cubic antiperovskite MgCNi3 by DFT-LDA -> density of states within about 0.2 eV of the Fermi level 0.844 states/eV per atom
rock-salt LaS, biaxial ε_∥ = -2.4%, (001) plane by GGA-PBE -> density of states within about 0.2 eV of the Fermi level 0.554 states/eV per atom, mean Fermi velocity 7.033 10⁵ m/s, Drude plasma energy (mean over directions) 5.864 eV, Drude plasma energy (in the basal plane) 5.957 eV, Drude plasma energy (along c) 5.673 eV, resistivity times mean free path, ρλ (mean over directions) 11.07 10⁻¹⁶ Ω m²
A15 V3Sb [Pm-3n] by LDA (VWN) (remark: doubtful) -> density of states within about 0.2 eV of the Fermi level 0.578 states/eV per atom
Ti-Ru-Ag-Ga compound TiRuAgGa [I-4m2] by GGA-PBE -> density of states within about 0.2 eV of the Fermi level 0.639 states/eV per atom, mean Fermi velocity 3.597 10⁵ m/s
hexagonal NbSi2 by PW91 -> density of states within about 0.2 eV of the Fermi level 0.388 states/eV per atom
ZrMoSi2 [R-3m], on the lattice of ZrTaSi2 by GGA-PBE -> density of states within about 0.2 eV of the Fermi level 0.637 states/eV per atom, mean Fermi velocity 3.313 10⁵ m/s
D022 TiAl3, under uniaxial strain of +0.8% in the [001] direction by GGA-PBEsol -> density of states within about 0.2 eV of the Fermi level 0.420 states/eV per atom, mean Fermi velocity 4.747 10⁵ m/s, Drude plasma energy (mean over directions) 4.285 eV, Drude plasma energy (in the basal plane) 4.431 eV, Drude plasma energy (along c) 3.979 eV, resistivity times mean free path, ρλ (mean over directions) 14.37 10⁻¹⁶ Ω m²
ruthenium tungsten nitride RuWN [P4/nmm], in the unit cell of ZrWN by GGA-PBEsol -> density of states within about 0.2 eV of the Fermi level 0.913 states/eV per atom, Drude plasma energy (mean over directions) 5.719 eV, Drude plasma energy (in the basal plane) 6.765 eV, Drude plasma energy (along c) 2.567 eV, resistivity times mean free path, ρλ (mean over directions) 7.221 10⁻¹⁶ Ω m², resistivity times mean free path, ρλ (in the basal plane) 5.301 10⁻¹⁶ Ω m²
phi-AgIn2 [I4/mcm] by WC -> density of states within about 0.2 eV of the Fermi level 0.391 states/eV per atom
bcc Na, sheared by +2.25% between the [110] and [001] axes by RPBE -> density of states within about 0.2 eV of the Fermi level 0.448 states/eV per atom, mean Fermi velocity 11.21 10⁵ m/s, Drude plasma energy (mean over directions) 6.051 eV, resistivity times mean free path, ρλ (mean over directions) 14.48 10⁻¹⁶ Ω m², energy relative to the unstrained cell 0.542 meV/atom, shear stress 0.123 GPa; vs experiment: unstrained Na (Im-3m): plasma energy = 5.7 eV (by fitting optical data)
SnSi3 [P3m1], on the lattice of GeSi3 by DFT-LDA -> density of states within about 0.2 eV of the Fermi level 0.091 states/eV per atom
vanadium zirconium carbide VZrC2 [P-6m2] by GGA-PBEsol -> density of states within about 0.2 eV of the Fermi level 0.350 states/eV per atom, mean Fermi velocity 4.116 10⁵ m/s, shear modulus (Hill average) 73.56 GPa, Young's modulus (Hill average) 197.1 GPa, elastic constant C11 265.0 GPa, elastic constant C12 221.8 GPa
rock-salt NbC [Fm-3m] by r²SCAN -> density of states within about 0.2 eV of the Fermi level 0.352 states/eV per atom, mean Fermi velocity 8.495 10⁵ m/s, Drude plasma energy (mean over directions) 7.657 eV, resistivity times mean free path, ρλ (mean over directions) 7.162 10⁻¹⁶ Ω m²
ordered Sn0.375Si0.625 [P-4m2], in the unit cell of Ge3Si5 by GGA-PBEsol -> density of states within about 0.2 eV of the Fermi level 0.048 states/eV per atom
anti-rutile Ti2N, uniaxial ε_[110] = +2.4%, ε_⊥ = 0 by r²SCAN -> density of states within about 0.2 eV of the Fermi level 0.466 states/eV per atom, Drude plasma energy (mean over directions) 3.788 eV, resistivity times mean free path, ρλ (mean over directions) 13.24 10⁻¹⁶ Ω m², energy relative to the unstrained cell 8.611 meV/atom, uniaxial stress, positive in tension 9.068 GPa
lanthanum aluminum silicide LaAlSi [P-6m2] by optB88-vdW (remark: doubtful) -> density of states within about 0.2 eV of the Fermi level 0.260 states/eV per atom
β-CoAl, under uniaxial strain of -1% in the [001] direction by r²SCAN -> density of states within about 0.2 eV of the Fermi level 0.346 states/eV per atom, Drude plasma energy (mean over directions) 3.823 eV, Drude plasma energy (in the basal plane) 3.841 eV, Drude plasma energy (along c) 3.788 eV, resistivity times mean free path, ρλ (mean over directions) 19.48 10⁻¹⁶ Ω m², resistivity times mean free path, ρλ (in the basal plane) 18.93 10⁻¹⁶ Ω m²
4H-Ag [P6_3/mmc] by GGA-PBE -> density of states within about 0.2 eV of the Fermi level 0.271 states/eV per atom, mean Fermi velocity 13.66 10⁵ m/s
Heusler ScCu2Ga [Fm-3m] by GGA-PBEsol -> density of states within about 0.2 eV of the Fermi level 0.336 states/eV per atom, mean Fermi velocity 6.147 10⁵ m/s, shear modulus (Hill average) 43.33 GPa, Young's modulus (Hill average) 116.0 GPa, elastic constant C11 151.4 GPa, elastic constant C12 104.1 GPa
sodium magnesium germanide NaMgGe [P4/nmm] by GGA-PBE (remark: doubtful) -> density of states within about 0.2 eV of the Fermi level 0.472 states/eV per atom
Pt-Al compound Pt2Al3 [P-3m1] by PW91 -> density of states within about 0.2 eV of the Fermi level 0.177 states/eV per atom
MgSiNi3 [Pm-3m] by GGA-PBEsol -> density of states within about 0.2 eV of the Fermi level 0.573 states/eV per atom, elastic constant C11 297.7 GPa, elastic constant C12 23.95 GPa, elastic constant C44 -5.92 GPa
niobium molybdenum silicide NbMoSi4 [Cmmm] by GGA-PBEsol -> density of states within about 0.2 eV of the Fermi level 0.289 states/eV per atom, shear modulus (Hill average) 160.7 GPa, Young's modulus (Hill average) 380.3 GPa, Drude plasma energy (mean over directions) 3.984 eV, resistivity times mean free path, ρλ (mean over directions) 17.40 10⁻¹⁶ Ω m², Poisson's ratio (Hill average) 0.183
hcp Mg [P63/mmc], at 2 GPa by GGA-PBEsol (remark: doubtful) -> density of states within about 0.2 eV of the Fermi level 0.359 states/eV per atom
Sc2PC2 [I4/mmm], in the unit cell of Sc2BC2 by r²SCAN -> density of states within about 0.2 eV of the Fermi level 0.295 states/eV per atom, Drude plasma energy (mean over directions) 5.170 eV, Drude plasma energy (in the basal plane) 4.005 eV, Drude plasma energy (along c) 6.936 eV, resistivity times mean free path, ρλ (mean over directions) 13.01 10⁻¹⁶ Ω m², resistivity times mean free path, ρλ (in the basal plane) 17.99 10⁻¹⁶ Ω m²
rhombohedral Sb [R-3m], at 2 GPa by DFT-LDA (remark: doubtful) -> density of states within about 0.2 eV of the Fermi level 0.122 states/eV per atom
B19 MoIr [Pmma] by GGA-PBEsol -> density of states within about 0.2 eV of the Fermi level 0.673 states/eV per atom, mean Fermi velocity 5.725 10⁵ m/s, shear modulus (Hill average) 194.0 GPa, Young's modulus (Hill average) 489.4 GPa, Poisson's ratio (Hill average) 0.262, longitudinal speed of sound in a polycrystal 6.042 km/s
Tl [P63/mmc] by MS2 -> density of states within about 0.2 eV of the Fermi level 0.424 states/eV per atom, mean Fermi velocity 11.30 10⁵ m/s
TaWSi [P3m1] by r²SCAN -> density of states within about 0.2 eV of the Fermi level 0.489 states/eV per atom, mean Fermi velocity 6.008 10⁵ m/s, Drude plasma energy (mean over directions) 5.382 eV, Drude plasma energy (in the basal plane) 5.240 eV, Drude plasma energy (along c) 5.655 eV, resistivity times mean free path, ρλ (mean over directions) 11.00 10⁻¹⁶ Ω m²
Ti-Nb-Al compound Ti2NbAl5 [P4/mmm] by GGA-PBEsol -> density of states within about 0.2 eV of the Fermi level 0.463 states/eV per atom, shear modulus (Hill average) 81.95 GPa, Young's modulus (Hill average) 201.1 GPa, elastic constant C11 194.0 GPa, elastic constant C12 109.7 GPa, elastic constant C13 69.94 GPa
tantalum hafnium carbide TaHfC2 [P4/mmm], in the unit cell of TaNbC2 by GGA-PBE -> density of states within about 0.2 eV of the Fermi level 0.252 states/eV per atom, mean Fermi velocity 8.353 10⁵ m/s
NbMo2CN2 [P-6m2] by r²SCAN -> density of states within about 0.2 eV of the Fermi level 0.283 states/eV per atom, shear modulus (Hill average) 241.2 GPa, Young's modulus (Hill average) 590.6 GPa, elastic constant C11 662.3 GPa, elastic constant C12 185.3 GPa, elastic constant C13 174.0 GPa